DFT results

lanthanum zirconium oxide pyrochlore; r2SCAN; ΔHf: -3.80 eV/atom [measured: formation enthalpy = -4102 kJ/mol (powder, 298 K, high-temperature oxide melt drop solution calorimetry)]
ordered GaSb0.875As0.125 [F-43m, cubic]; r2SCAN+rVV10; ΔHf: -0.22 eV/atom
2H beta-cuprous thiocyanate; HSE06; ΔHf: 0.13 eV/atom
SrAl(BO3)F2 [P-62c]; r2SCAN; ΔHf: -3.42 eV/atom
Ba3GeO4 [Pmn21, orthorhombic]; HSE06; ΔHf: -2.28 eV/atom
NaBi5Ta4O18 [Cm]; r2SCAN; ΔHf: -2.31 eV/atom
InSbS [Pnma, orthorhombic]; rev-vdW-DF2; ΔHf: -0.34 eV/atom
Ge3Sb2O9 [P63/m, hexagonal]; HSE06+D3; ΔHf: -1.57 eV/atom
sodium metagallate [Pna21, orthorhombic]; r2SCAN; ΔHf: -2.06 eV/atom
Zn2Si2BiAs3 [C2, monoclinic]; HSE06; ΔHf: -0.12 eV/atom
Cs2Hf(BO3)2 [R-3m, rhombohedral]; r2SCAN; ΔHf: -2.81 eV/atom
LuZr2N3 [P-3m1]; r2SCAN; ΔHf: -2.00 eV/atom
Ca3RhGa3 [C2/m, monoclinic]; r2SCAN; ΔHf: -0.61 eV/atom
BaFeTeO6 [C2]; r2SCAN; ΔHf: -1.79 eV/atom
Yb9Sn3O2 [P-3m1, trigonal]; r2SCAN; ΔHf: -1.40 eV/atom
ZrSnSe4 [Imm2, orthorhombic]; r2SCAN; ΔHf: -0.94 eV/atom
TiWB2 [Amm2, orthorhombic]; r2SCAN; ΔHf: -0.82 eV/atom
holmium tin oxide pyrochlore; r2SCAN; ΔHf: -2.87 eV/atom
NaAgPdSe2 [Cmc21, orthorhombic]; r2SCAN+rVV10; ΔHf: -0.57 eV/atom
Y2RuGe2 [C2/m, monoclinic]; r2SCAN; ΔHf: -0.88 eV/atom
Sc2Cu17 [P63/mmc, hexagonal]; r2SCAN; ΔHf: -0.07 eV/atom
MgSn2Bi2 [Cmc21]; r2SCAN+rVV10; ΔHf: 0.03 eV/atom
Ti3C2N [Immm, orthorhombic]; r2SCAN; ΔHf: -1.35 eV/atom
KSbS2 [C2/c]; r2SCAN+rVV10; ΔHf: -0.87 eV/atom
lithium chromate(V) [Pmn21, orthorhombic]; r2SCAN+U; ΔHf: -2.17 eV/atom
CdZnGe2P4 [I-4, tetragonal]; r2SCANh; ΔHf: -0.23 eV/atom
KAu5 [P6/mmm, hexagonal]; r2SCAN; ΔHf: -0.25 eV/atom
ScAu [Pm-3m]; r2SCAN+rVV10; ΔHf: -0.85 eV/atom [measured: formation enthalpy = -152 kJ/mol]
Ti3OsB4 [Amm2, orthorhombic]; PBEsol; ΔHf: -0.82 eV/atom
caesium dithionate [P63mc, hexagonal]; r2SCAN; ΔHf: -1.78 eV/atom
AgGa5S8 [P-42m]; HSE06; ΔHf: -0.74 eV/atom
Y2Te4O11 [C2/c, monoclinic]; PBE0; ΔHf: -1.86 eV/atom